DFT results

MgGeO3 (magnesium metagermanate) (space group C2/m, monoclinic) was studied in DFT-PBE, where its average volume per atom equals 10.9 Å3/atom. Experimentally, MgGeO3 (C2/c) has a volume of 10.88 Å³/atom (293 K, diffraction).

Within SevenNet-0+D3(BJ) (machine-learned potential), Y2TaNbO8 (space group P-1, triclinic) is found to have an average volume per atom of 13.3 Å3/atom.

Within DFT-PBE, In3GaPAs3 (space group Pm, monoclinic) is found to have an average volume per atom of 27.8 Å3/atom.

SnIn (space group C2/m, monoclinic) was studied in DFT-r2SCAN, where its average volume per atom equals 26.9 Å3/atom.

Fe3CoPdNi (space group Amm2, orthorhombic) was studied in PET-OMat-S (machine-learned potential), where its average volume per atom equals 11.3 Å3/atom.

Within PET-OMat-S (machine-learned potential), SnGeTe2 (space group Cm, monoclinic) is found to have an average volume per atom of 30.8 Å3/atom.

Within r2SCAN+rVV10, WMoSeTe2S (space group P3m1, trigonal) is found to have an average volume per atom of 22.3 Å3/atom.

Within DFT-PBE, antifluorite lithia is found to have an average volume per atom of 8.3 Å3/atom. Experiment gives it a volume of 8.23 Å³/atom (diffraction).

CdNiSe2 (space group R3m) was studied in PET-OMat-S (machine-learned potential), where its average volume per atom equals 23.8 Å3/atom.

Within MACE-MPA-0 (machine-learned potential), NaLiTaNbO6 (space group R3) is found to have an average volume per atom of 12.5 Å3/atom.

Within Stillinger-Weber (force field), Zn3CdSSeTe2 (space group Pmm2, orthorhombic) is found to have an average volume per atom of 26.1 Å3/atom.

InGa3As2Sb2 (space group Pm, monoclinic) was studied in DFT-PBEsol, where its average volume per atom equals 26.9 Å3/atom.

Within PET-MAD-S 1.6 (machine-learned potential), ZnSiN2 (space group P3m1) is found to have an average volume per atom of 10.4 Å3/atom.

Within rigid-ion Morse (force field), lithium niobate-type zinc metagermanate is found to have an average volume per atom of 9.4 Å3/atom.

Within DFT-PBE, Cr3Fe (space group Fm-3m, cubic) (remark: not the ground state) is found to have an average volume per atom of 11.4 Å3/atom.

InGaAlAs3 (space group Imm2, orthorhombic) was studied in DFT-PBE, where its average volume per atom equals 25.5 Å3/atom.